DFT results

Task: estimate the BEEF-vdW result for Ti4WMo3C4 [R3m].
Answer: average DOS within approximately ±0.4 eV of the Fermi level 0.752 states/eV per atom

Task: estimate the HSE06 result for AgYZn [P-6m2].
Answer: average DOS within approximately ±0.4 eV of the Fermi level 0.580 states/eV per atom

Task: estimate the HSE06 result for CoMg2Sn [P6_3/mmc] (remark: without LO-TO splitting).
Answer: highest-frequency Γ mode without LO–TO splitting 295 cm-1

Task: estimate the HSE06 result for GdIr2Ga2 [I4/mmm] (+2% uniaxial strain along [001], other dimensions held).
Answer: average DOS within approximately ±0.2 eV of the Fermi level 0.393 states/eV per atom, near-EF spin polarization -9.87 %, maximum site-projected spin moment 7.147 μ_B, total energy per atom referenced to zero strain 4.701 meV/atom and uniaxial stress (tension positive) 4.123 GPa

Task: estimate the r2SCAN result for AlMgRhTi [F-43m].
Answer: calculated direct band gap 1.496 eV

Q: What does LAK give for Heusler Co2FeSi (uniaxial strain ∥ [001]: -2.4%)?
A: The magnetic moment is 1.50 μ_B/atom.
When unstrained Co2FeSi (full Heusler, Fm-3m) is measured, the saturation moment per atom is 1.48 μB.

Q: What does MACE-MPA-0 (machine-learned potential) give for CuSr2Zn [R3m]?
A: The Voigt–Reuss–Hill shear modulus is 10.76 GPa, the Young's modulus E in the Hill approximation is 27.41 GPa, the second-order elastic constant C11 is 41.27 GPa, the second-order elastic constant C12 is 14.62 GPa, the second-order elastic constant C13 is 10.55 GPa and the second-order elastic constant C33 is 30.35 GPa.

Task: estimate the PBEsol result for Au2InO4 [I4_1/a].
Answer: V/N 12.3 Å^3/atom

Q: What does PBEsol give for LuNiF6 [R-3]?
A: The bulk elastic modulus is 15 GPa.

Q: What does PBEsol give for AlAs2Ga [Pmm2] (using the GaAlP2 cell parameters)?
A: The calculated direct band gap is 1.039 eV.

Q: What does HSE06 give for Mn2GaBi3 [P-4m2]?
A: The lowest zone-center optical phonon frequency (negative if imaginary) is 12.97 cm-1.

Q: What does HSE06 give for D022 MoNi3?
A: The V/N is 11.4 Å^3/atom.
In the lab, MoNi3 (Pmmn) shows a volume of 11.90 Å³/atom (diffraction).

Task: estimate the r²SCAN+D4 result for ClO2Rb [Cmcm].
Answer: V/N 19.7 Å^3/atom

Q: What does optPBE-vdW give for Ba2CaO3S3Zn3 [R3]?
A: The bulk elastic modulus is 59 GPa.

Task: estimate the r2SCAN result for Al2FeMn [P4/mmm] (-1% isotropic strain within the (100) plane).
Answer: lowest zone-center optical phonon frequency (negative if imaginary) 167.9 cm-1

Q: What does PBEsol give for InNi4Sc [Cmmm]?
A: The V/N is 14.1 Å^3/atom.